Simulation summary

rhombohedral Na3LuCl6 [R-3, rhombohedral]; HSEsol; theoretical smallest direct gap 6.714 eV
monoclinic Hg3S2Se(010) slab [Cc, monoclinic], 6.3 Å film; HSE06; theoretical smallest direct gap 1.617 eV
rhombohedral MgTi3O6 [R-3, rhombohedral]; r2SCAN-L; theoretical smallest direct gap 0.595 eV
hexagonal BaO(10-10) slab [P63/mmc, hexagonal], 3.9 Å film; vdW-DF2; theoretical smallest direct gap 1.430 eV; vs experimental value: bulk BaO (NaCl type, Fm-3m): smallest direct gap 3.98 eV (single crystal, 2 K, direct gap at X point)
monoclinic CsAuClF2(100) slab [C2/m, monoclinic], 9.4 Å film; WC; theoretical smallest direct gap 0.842 eV
Rb4KI5 [I4/mmm], (001) surface, 18.1 Å film; HSE06; theoretical smallest direct gap 4.822 eV
orthorhombic SrCaHgP2 [Cmc21, orthorhombic]; sX-LDA; theoretical smallest direct gap 0.885 eV
RbCl2 [I4/mmm], (100) surface, 6.7 Å film; r2SCAN+SOC; theoretical smallest direct gap 2.017 eV
tetragonal MgGa2Te4 [I-42m, tetragonal]; OFR2; theoretical smallest direct gap 0.774 eV
monoclinic KNO2(010) slab [P21/c, monoclinic], 14.3 Å film; HSE06; theoretical smallest direct gap 4.310 eV
Mg3S2Se [Immm], (010) surface, 5.3 Å film; HSE06; theoretical smallest direct gap 3.447 eV
rhombohedral SnGeO3 [R-3, rhombohedral]; HSE06; theoretical smallest direct gap 3.972 eV
monoclinic Hf2Sn3S9Se [Cm, monoclinic], two-dimensional structure, 1 layer; HSEsol; theoretical smallest direct gap 2.130 eV
monoclinic InGeS3 [C2/m, monoclinic], two-dimensional structure, 2 layers; MS-PBEl; theoretical smallest direct gap 1.286 eV
trigonal InSiS3 [P-31m, trigonal]; HSE12s; theoretical smallest direct gap 3.017 eV
rhombohedral InTe [R-3m, rhombohedral]; HSEsol; theoretical smallest direct gap 0.871 eV; hole mass (harmonic mean over directions) 0.194 m_e; vs experimental value: InTe (I4/mcm): band gap 0.22 eV (polycrystal, optical absorption); InTe (tetragonal, I4/mcm): hole mass 0.26 m_e
rhombohedral ordered Cd0.6Zn0.4S0.4Se0.6(11-20) slab [R3m, rhombohedral], 4.1 Å film; HSEsol; theoretical smallest direct gap 3.084 eV
RuO3 [P6322], (11-20) surface, 4.7 Å film; HSE12 (remark: doubtful); theoretical smallest direct gap 0.832 eV
AgTlI2 [I4/mcm], (100) surface, 12.3 Å film; sX-LDA; theoretical smallest direct gap 2.077 eV
BaCaSn [Pnma], (001) surface, 19.1 Å film; PBEsol; theoretical smallest direct gap 0.334 eV
RaCa2As2 [P-3m1]; HISS; theoretical smallest direct gap 2.466 eV
rhombohedral La2SeF2Cl2 [R-3m, rhombohedral], two-dimensional structure, 1 layer; MS-PBEl; theoretical smallest direct gap 3.073 eV
orthorhombic ordered In0.5Ga0.5As(010) slab [Pmc21, orthorhombic], 7.2 Å film; HSE06; theoretical smallest direct gap 1.674 eV; vs experimental value: In0.5Ga0.5As (alloy, F-43m): band gap 0.72 eV (polycrystal, 300 K, direct, n = 5e16 to 2.5e18 cm-3, photoconductivity)
trigonal Cs2KI3 [P-3m1, trigonal]; PBEsol; theoretical smallest direct gap 3.837 eV
orthorhombic BaCaCdAs2 [Cmc21, orthorhombic]; PBEsol; theoretical smallest direct gap 0.748 eV
tetragonal Rb2SrSnTe4(001) slab [I-42m, tetragonal], 15.9 Å film; HSE06; theoretical smallest direct gap 1.838 eV
monoclinic SrInClBr2(010) slab [P21/m, monoclinic], 7.1 Å film; r²SCAN; theoretical smallest direct gap 3.811 eV
ZrGeO4 [P21/c]; PBEsol; theoretical smallest direct gap 2.554 eV
orthorhombic BaCrO4(001) slab [Cmcm, orthorhombic], 15.9 Å film; HSE06; theoretical smallest direct gap 3.969 eV; vs experimental value: bulk BaCrO4 (Pnma): band gap 2.63 eV
orthorhombic AgPS(100) slab [Pnma, orthorhombic], 5.9 Å film; HISS; theoretical smallest direct gap 1.304 eV
trigonal CaBe2P2 [P-3m1, trigonal]; rSCAN; theoretical smallest direct gap 1.691 eV
Sn2SSe3 [P2/m], sheet, 1 layer; LDA; theoretical smallest direct gap 0.837 eV